First-principles data

formula & space group & system & method & remark & result & experiment \\
\hline
NaYSe$_2$ & R$\bar{3}$m, rhombohedral & -2.4% biaxial strain in the (0001) plane, other dimensions held & revPBE & - & strain-induced change in total energy 10.46 meV atom⁻¹; mean in-plane stress σ$_∥$ (positive = tensile) -2.701 GPa & - \\
Sc$_2$InAlN$_4$ & R$\bar{3}$m, rhombohedral & - & RPBE & doubtful: it includes the strain energy of another functional's geometry & heat of formation -0.90 eV atom⁻¹ & - \\
body-centered cubic tantalum metal & - & at 12 GPa & PET-OMAD-S (machine-learned potential) & - & volume 16.6 Å³/atom & Ta (Im-3m) at ambient pressure: volume = 18.06 Å³/atom (diffraction) \\
wurtzite BAs & P63mc & - & PBE & - & effective mass of electrons 0.32 mₑ & - \\
Zn2STe & R3m & -1.5% uniaxial strain along [0001], other dimensions held & PBEsol & - & effective mass of electrons 0.12 mₑ & - \\
Zr$_3$ScN$_4$ & Pm$\bar{3}$m, cubic & - & PBEsol & - & ρ 6.679 g/cm^3; mean nearest-neighbour (NN) spacing 2.266 angstrom; a 4.533 angstrom; average distance between Zr and its 6 nearest neighbours 2.266 angstrom; average distance between Sc and its 6 nearest neighbours 2.266 angstrom & - \\
HfMo3N4 & P-6m2 & - & PBEsol & without LO-TO splitting & top zone-centre optical mode 637 cm-1 & - \\
LaSn$_2$Pb & P4/mmm, tetragonal & - & WC & - & compression modulus 60 GPa & - \\
HfZr$_2$N$_3$ & I4/mmm, tetragonal & - & LDA & - & volume 11.4 Å³/atom & - \\
TiNbCN & P4/mmm, tetragonal & - & MACE-MPA-0 (machine-learned potential) & - & compression modulus 303 GPa & - \\
zinc-blende boron phosphide & F$\bar{4}$3m, cubic & -3% biaxial strain in the (001) plane & WC & - & strain-induced change in total energy 26.16 meV atom⁻¹; mean in-plane stress σ$_∥$ (positive = tensile) -12.34 GPa & - \\
hexagonal close-packed rhenium & - & at 2.5 GPa & EAM (force field) & - & volume 14.6 Å³/atom & Re (P63/mmc) at ambient pressure: volume = 14.71 Å³/atom (diffraction) \\